CaLa₂SnN in P4/mmm, #123, (101) slab; r2SCAN+rVV10; surface energy: 1.10 J/m²
orthorhombic calcium titanium oxide in Pnma, #62; r2SCAN+U+rVV10; volume: 11.1 Å³ per atom; vs experiment: volume = 11.17 Å³/atom (diffraction)
Cu₁₇Sn₂ in R3̄m, #166; r2SCAN+rVV10; bulk modulus: 137 GPa
ordered Mg₀.₂₅Hg₀.₅Cd₀.₂₅Se in I4̄2m, #121; G0W0 with spin-orbit coupling; calculated band gap: 1.21 eV